We ran PBE on GaAl$_{2}$ (P$\bar{3}$m1) and found that its lattice constant a is 2.892 Å, its lattice constant c is 7.086 Å, its density is 4.000 g/cm³ and its mean distance to the nearest neighbour is 2.872 Å. We ran PBEsol on HgTiO3 (R-3c) (-1% uniaxial strain along [1-100]) and found that its lattice constant a is 5.340 Å, its lattice constant c is 13.68 Å, its density is 8.686 g/cm³, its mean distance to the nearest neighbour is 2.022 Å, its shortest distance from O to its first shell of neighbours is 1.967 Å and its longest distance from O to its first shell of neighbours is 1.979 Å. When unstrained HgTiO3 (R-3c) is measured, a = 5.378, c = 13.604 Å (X-ray diffraction). We ran PBEsol on Heusler Ni$_{2}$MnSn and found that its lattice constant a is 5.963 Å, its density is 9.119 g/cm³ and its mean distance to the nearest neighbour is 2.582 Å. Experimentally, it has a = 6.048 Å (L2_1 (Heusler)). We ran r2SCAN on MgScSe2I (I-4m2) (at 3 GPa) and found that its lattice constant a is 4.182 Å, its lattice constant c is 15.92 Å, its density is 4.222 g/cm³, its mean distance to the nearest neighbour is 2.623 Å, its shortest distance from Mg to its first shell of neighbours is 2.544 Å and its longest distance from Mg to its first shell of neighbours is 2.544 Å. When cubic perovskite LaAlO$_{3}$ is calculated with PBE, the lattice constant a is 3.811 Å, the density is 6.418 g/cm³, the mean distance to the nearest neighbour is 2.063 Å, the shortest distance from Al to its first shell of neighbours is 1.905 Å and the longest distance from Al to its first shell of neighbours is 1.905 Å. In experiments on it, a = 3.791 Å (cubic perovskite). In experiments on LaAlO3 (rhombohedral perovskite, R-3c), the density is 6.51 g/cm³. When AlVAs$_{2}$I$_{2}$ (Amm2) (+1.5% uniaxial strain parallel to [100]) is calculated with PBE+D3(BJ), the lattice constant a is 12.37 Å, the lattice constant b is 3.835 Å, the lattice constant c is 6.442 Å, the density is 5.232 g/cm³, the mean distance to the nearest neighbour is 2.677 Å and the shortest distance from Al to its first shell of neighbours is 2.547 Å. We ran PBEsol on MnFeNi2 (Pmmm) (+2.4% biaxial strain in the (001) plane) (remark: not the ground state) and found that its lattice constant a is 2.500 Å, its lattice constant b is 3.635 Å, its lattice constant c is 4.858 Å, its density is 8.582 g/cm³, its mean distance to the nearest neighbour is 2.426 Å and its shortest distance from Fe to its first shell of neighbours is 2.429 Å. We ran PBEsol on ZrTi2O6 (C2) (+1.5% biaxial strain in the (100) plane) and found that its lattice constant a is 10.23 Å, its lattice constant b is 5.815 Å, its lattice constant c is 6.503 Å, its density is 2.430 g/cm³, its mean distance to the nearest neighbour is 1.825 Å and its shortest distance from Zr to its first shell of neighbours is 1.956 Å. Experimentally, unstrained ZrTi2O6 (srilankite, Pbcn) has a density of 4.77 g/cm³.